Simulation summary

Mg2SnSiN4 [I-4, no. 82], Ga-on-Sn substitution, substitution level 1/4 by PBE -> net μ_spin per cell 0.935 μB, largest on-site spin moment 0.072 μB
Hg4TeS3 [P-43m] by r2SCAN -> formation energy per atom -0.2 eV atom⁻¹
delafossite PdCoO2, (11-20) surface plane, 5.7 Å thick by PBEsol -> work function 4.7 eV; vs measured: PdCoO2 (R-3m): work function 7.8 eV (single crystal, (0001) face, scanning tunnelling microscopy)
Ag2S (silver sulfide) [Cmcm, no. 63], Cd-on-Ag substitution (3-fold site), substitution level 1/16 by PBEsol -> calculated energy gap between occupied and unoccupied states 0.000 eV
Ce2O3 (cerium(III) oxide) [P-3m1, no. 164], (0001) surface plane, 5.9 Å thick by revPBE -> net spin moment 0.4 μB per atom
Ir3Pt [Cmmm], Au substituting for Pt, 1 in 8 by MACE-MPA-0 (machine-learned potential) -> substitutional energy 1.1 eV
Cu2WP2Cl2, Ta-on-W substitution in a sheet, substitution level 1/4 by PBE -> calculated maximum gap around the Fermi energy 0.496 eV, calculated energy gap between occupied and unoccupied states 0.243 eV
kesterite-type CZTSe, Mn-on-Cu substitution (site 1 of 2), substitution level 1/8 by PBE (remark: doubtful: the moment doesn't fit the electron count, so bands are partly filled on this k-mesh) -> net μ_spin per cell 4.446 μB, largest on-site spin moment 4.120 μB